Computed values

Formula; Space group; Case; Functional; e-ph resistivity at 300 K (I ∥ ab) [μΩ cm]; Phonon contribution to the c-axis resistivity at 300 K [μΩ cm]; Total EPC strength λ; Electron mean free path (EMFP) at 300 K [nm]; experiment
hcp scandium; P6₃/mmc; -; r²SCAN; 85.07; 34.30; 0.629; 1.869; resistivity 70.9 μΩ cm (in the basal plane, 295 K, handbook value), resistivity 30 μΩ cm (hcp, along c, 298 K)
TiN; P63/mmc; started as P63/mmc; r²SCAN; 24.49; 12.70; 0.725; 5.119; "TiN (Fm-3m): resistivity 22 μΩ cm (298 K); TiN (fcc, Fm-3m): resistivity 21.7 μΩ cm (293 K)"
Mg₄ZnAl intermetallic; I422; -; r²SCAN; 8.638; 7.355; 0.346; 14.96; -
Mg₂PtPd intermetallic; I4/mmm; -; r²SCAN; 3.545; 2.553; 0.135; 43.27; -
Ba₂MgCu intermetallic; R3m; constrained to the Ba₂MgPd lattice; r²SCAN; 47.34; 71.75; 0.438; 4.284; -
SrNiCuSi (strontium nickel copper silicide); P6̄m2; -; r²SCAN; 9.038; 167.5; 0.298; 9.950; -
yuanjiangite (AuSn); -; -; r²SCAN; 10.77; 14.87; 0.541; 9.767; resistivity 10 μΩ cm (nickel arsenide structure, 298 K, approximate), resistivity 11.1 μΩ cm (298 K)
HfGe (hafnium germanide); P6₃/mmc; starting model isostructural with NiAs; GGA-PBEsol; 27.16; 22.12; 0.265; 10.63; HfGe (Pnma): resistivity 160 μΩ cm (polycrystal, 293 K, four-probe)